Calculated properties

GW (G₀W₀@PBE) gives WMoSTe₃ (P3m1) a calculated band gap Eg of 0.74 eV.

optB88-vdW gives Mo3ReS5Se3 (P3m1) (+1.2% uniaxial strain along [11-20]) a calculated band gap Eg of 0.00 eV.

GW (G₀W₀@PBEsol) gives anatase titanium dioxide (I4₁/amd) (+1.5% biaxial strain in the (001) plane) a calculated band gap Eg of 3.51 eV. When unstrained TiO2 (anatase, I41/amd) is measured, the band gap is 3.2 eV.

HSE06 hybrid DFT predicts that Al₂PBr (P-6m2) has a calculated band gap Eg of 0.00 eV.

HSE06@PBE gives InBN₂ (R-3m) a calculated band gap Eg of 1.09 eV.

vdW-DF2 gives Pb₃SnTi₂O₉ (P4/mmm) a calculated band gap Eg of 1.84 eV.

HSE06@PBE gives SiC₃ (Imm2) a calculated band gap Eg of 1.34 eV.

rev-vdW-DF2 gives Ge₂Sb₂Se₅ (P-3m1) (remark: doubtful: the gap is so narrow that the bands may be crossed or inverted) a calculated band gap Eg of 0.09 eV.

HSE03 predicts that perovskite sodium magnesium fluoride (Pnma) (+3% uniaxial strain along [100]) has a calculated band gap Eg of 8.85 eV.

HSE06@PBE gives GaBP₂ (P3m1) (-1% biaxial strain in the (0001) plane) a calculated band gap Eg of 0.89 eV.

revPBE+SOC predicts that InB₃As₄ (P-43m) has a calculated band gap Eg of 0.00 eV.

DFT-LDA gives TaNb4VN6 (P-6) (+2% uniaxial strain along [1-100], other dimensions held) a calculated band gap Eg of 0.00 eV.

WC gives RuNiAl₄ (I4/mmm) (-1.5% biaxial strain in the (001) plane) a calculated band gap Eg of 0.00 eV.

DFT-LDA gives cubic perovskite strontium stannate a calculated band gap Eg of 1.22 eV. Experimentally, SrSnO3 (orthorhombic, Pnma) has an optical gap of 3.88 eV (powder, UV-Vis reflectance).

HSE06 hybrid DFT gives PbSi₂C₃ (P3m1) (remark: doubtful: the pseudopotential, basis or grid may have caused an error) a calculated band gap Eg of 1.08 eV.

GW (G₀W₀@PBEsol) gives Ca3CdO4 (Cmmm) (-1.5% uniaxial strain along [100]) a calculated band gap Eg of 4.23 eV.